Relaxed structures from a DFT study of ZnSe (F-43m) with N on 6.25% of the Se sites (1.4×10²¹ cm⁻³); periodic array of neutral dopants, at the undoped r2SCAN lattice

They can include metastable forms, forms that only their symmetry keeps from distorting, and reference structures, such as a clean host or a free molecule. Many lattices were held, and may come from another functional.

A doped cell (Zn16NSe15), relaxed in r2SCAN on the undoped crystal's lattice:
{"group": "I-43m", "cell": {"a": 11.333}, "sites": [["N", "2a", 0, 0, 0], ["Se", "6b", 0, 0, 0.5], ["Se", "24g", 0.0017, 0.2448, 0.7552], ["Zn", "8c", 0.1007, 0.1007, 0.8993], ["Zn", "24g", 0.126, 0.3724, 0.6276]]}
